Calculated properties

crystal  space group  system  functional  remark  result  lab value
MoV2O8  C2/m  external pressure of 4 GPa  HSE06  -  volume per atom 12 Å^3/atom  MoV2O8 (Cmm2) at ambient pressure: volume = 13.18 Å³/atom (diffraction)
Mg5Ag6Ga  Immm  -  PBEsol  -  bulk elastic modulus 76 GPa  -
TiZrHf2Si4  Pm  -  r2SCAN  -  enthalpy of formation -0.9 eV per atom  -
Pd18W2MgLi3  I4mm  -  SevenNet-0 (machine-learned potential)  -  volume per atom 15 Å^3/atom  -
SiH4  I-43m  -2.4% (111) biaxial strain  rVV10  doubtful  effective mass of electrons 0.79 m_e  -
Sn2AgScSe4  P1  -  PBEsol  -  enthalpy of formation -0.7 eV per atom  -
SnCs2ClBr5  I4mm  -  PET-MAD-S 1.6 (machine-learned potential)  -  bulk elastic modulus 11 GPa  -
CuAuPd6  P4/mmm  -  WC  doubtful  density of states within about 0.2 eV of the Fermi energy 1.059 states/eV per atom  -